DFT results

According to vdW-DF-cx, ZrTi2N3 in P-3m1 (P3m1 order with 33% unlike pairs) has a volume of 10.3 Å³/atom.

At the LDA level, L1₂-ordered AgPt3 shows a volume of 14.9 Å³/atom. In the lab, it shows a volume of 14.83 Å³/atom (diffraction).